First-principles data

## Rb2TeI6 (Fm-3m)
HSE06, corrected for spin-orbit coupling results
calculated energy band gap: 1.74 eV
measured: Rb2TeI6 (P4/mnc): optical gap 1.46 eV (300 K, diffuse reflectance)

## layered perovskite La2Ti2O7 (P2_1, No. 4), on the r2SCAN structure
an optimally tuned hybrid with spin-orbit coupling results
calculated energy band gap: 4.80 eV
measured: band gap 3.8 eV (monoclinic perovskite)

## potassium niobium oxide K4Nb6O17 (Pna2_1, No. 33)
rVV10 results
calculated energy band gap: 2.78 eV
measured: band gap 3.3 eV (approximate value)

## calcium vanadium oxide CaV2O6 (C2/m, No. 12), on the r2SCAN structure
r2SCAN0 results
calculated energy band gap: 5.54 eV

## hexagonal perovskite Ba5Ta4O15
HSE06, corrected for spin-orbit coupling results
calculated energy band gap: 4.54 eV
measured: band gap 4.5 eV (powder, diffuse reflectance)

## B3 Cs1 O5 (P2_12_12_1, No. 19), on the r2SCAN structure
DFT-HSE06 results
calculated energy band gap: 7.22 eV
measured: optical gap 7.42 eV (absorption edge)

## sphalerite ZnTe, on the r2SCAN+rVV10 structure
CAM-B3LYP results
calculated energy band gap: 4.68 eV
measured: band gap 2.26 eV

## zircon-type HoVO4
AM05 results
remark: 4f levels left out
calculated energy band gap: 2.94 eV
measured: band gap 3.79 eV (optical absorption)

## tetragonal BiOI (P4/nmm)
r2SCANh results
calculated energy band gap: 2.42 eV
measured: band gap 1.73 eV

## Ge1 Na2 S4 Sr1 (R3c, No. 161), on the r2SCAN structure
G₀W₀@r2SCAN, plus r2SCAN's shift by spin-orbit coupling results
calculated energy band gap: 4.68 eV
measured: band gap 3.8 eV (powder, optical absorption edge)

## potassium osmium oxide KOs2O6 (Fd-3m, No. 227)
HSE06+D3 results
calculated energy band gap: 0.28 eV
measured: band gap 0 eV (a metal, no gap)

## zinc-blende BP, on the r2SCAN structure
QSGW results
calculated energy band gap: 2.37 eV
measured: band gap 2.0 eV (adamantine, 300 K)

## Br1 Cs1 I2 Pb1 (Pnma, No. 62), on the r2SCAN+rVV10 structure
PBEsol with ACBN0's U's results
calculated energy band gap: 2.18 eV

## CaMg2Bi2 (P-3m1)
HSEsol results
calculated energy band gap: 1.11 eV

## As2O5 (P212121)
BEEF-vdW results
calculated energy band gap: 1.56 eV

## YNiSb (F-43m)
HSE06+D3 results
calculated energy band gap: 0.47 eV

## Al4 B14 Ba6 O33 (P-1, No. 2)
B3LYP results
calculated energy band gap: 6.43 eV

## chalcopyrite AgAlTe2, on the r2SCAN+rVV10 structure
DFT-HSE06 results
calculated energy band gap: 2.08 eV
measured: band gap 2.2 eV (chalcopyrite)

## chalcopyrite ZnGeAs2, on the r2SCAN structure
mBJ results
calculated energy band gap: 1.09 eV
measured: band gap 1.16 eV (thermal gap, extrapolated to 0 K, conductivity)

## zircon-type LuPO4 (I41/amd)
rVV10 results
calculated energy band gap: 5.58 eV
measured: optical gap 8.6 eV (host exciton creation energy)

## I2 O6 Pd1 (Pbca, No. 61), on the r2SCAN+rVV10 structure
r2SCAN with its own U and V results
calculated energy band gap: 3.31 eV

## Pb2O3 (P21/c)
vdW-DF2 results
calculated energy band gap: 0.88 eV

## rock-salt ZrC (Fm-3m, No. 225)
r2SCAN-L results
calculated energy band gap: 0.00 eV

## C (Fd-3m, No. 227)
BEEF-vdW results
calculated energy band gap: 4.29 eV
measured: band gap 5.5 eV (diamond, bulk)

## gold chloride AuCl3 (P2_1/c, No. 14)
BLYP results
remark: it relaxed far from the starting structure
calculated energy band gap: 1.43 eV

## barium gadolinium niobium oxide Ba2GdNbO6 (I4/m, No. 87)
HSEsol results
calculated energy band gap: 4.58 eV

## CeOs4P12 (Im-3)
optB88-vdW results
calculated energy band gap: 0.19 eV
measured: optical gap 0.3 eV (filled skutterudite, optical)

## kamiokite (Fe2Mo3O8)
DFT (LDA) results
calculated energy band gap: 0.00 eV
measured: band gap 1.0 eV (polar hexagonal A2Mo3O8 (kamiokite type), single crystal, optical transmittance)

## niobium fluoride NbF5 (C2/m, No. 12)
OFR2 results
calculated energy band gap: 5.04 eV

## lead copper oxide PbCu2O2 (C2/c, No. 15)
HSE06+D3 results
calculated energy band gap: 1.54 eV
measured: band gap 1.7 eV (powder, optical measurement)

## Ba3Sr2Ti5O15 (C2/m), on the r2SCAN structure
r2SCAN0 results
calculated energy band gap: 4.30 eV
measured: Ba0.6Sr0.4TiO3 (alloy, Pm-3m): optical gap 3.1 eV (ceramic, UV-vis absorption)

## PbVO3Cl (Pnma)
optB86b-vdW results
calculated energy band gap: 2.05 eV
measured: band gap 2.25 eV (powder, diffuse reflectance)